Calculated properties

Q: What does LDA give for NiO (P4/nmm)?
A: The volume per atom is 9.4 Å3/atom.
Experimentally, NiO (Fm-3m) has a volume of 9.12 Å³/atom (diffraction).

Task: estimate the SevenNet-l3i5 (machine-learned potential) result for IGZO (R3m, #160) (uniaxially strained by +0.5% along [11-20]).
Answer: volume per atom 12.2 Å3/atom

Task: estimate the PBEsol result for MoNbN2 (P321, #150).
Answer: volume per atom 10.9 Å3/atom

Q: What does PBE give for Ni3Al4 (C2/m, #12)?
A: The volume per atom is 14.5 Å3/atom.